First-principles data

According to rVV10, InSe (indium monoselenide) (No. 12) (+2% uniaxial strain along [100], other dimensions held) (remark: doubtful: it relaxed to a cell whose proportions differ from the given one's by over 8%) has a calculated smallest direct gap of 0.857 eV. As measured, unstrained InSe (rhombohedral, R3m) has a smallest direct gap of 1.35 eV. According to optB88-vdW, CoNbSi (No. 74) has a density of states within about 0.2 eV of the Fermi level of 0.781 states/eV per atom. According to MACE-MPA-0 (machine-learned potential), Ru$_2$W$_2$NbTa$_3$ (No. 25) has a volume of 16.6 Å³ per atom. At the DFT (PBEsol) level, TiPbBa$_2$O$_6$ (No. 225) (+1% biaxial strain in the (001) plane) (remark: doubtful) shows a mean electron mass of 0.37 electron masses. According to HSE06 hybrid DFT, Pd$_8$PtMg$_3$ (No. 166) has an energy of formation of -0.39 eV per atom. According to MACE-MPA-0+D3(BJ) (machine-learned potential), C$_{14}$H$_8$ClNO$_2$ (No. 19) (at 4.5 GPa) (remark: doubtful: it relaxed to a cell whose proportions differ from the given one's by over 8%; without LO-TO splitting) has a top optical phonon of 3204 cm⁻¹. According to HSE06 hybrid DFT, AgRbCsSb (No. 11) has a calculated smallest direct gap of 1.754 eV. At the PET-OMAD-S (machine-learned potential) level, MnP-type PdGe (Pnma) shows a volume of 15.8 Å³ per atom. In the lab, it shows a volume of 15.75 Å³/atom (diffraction).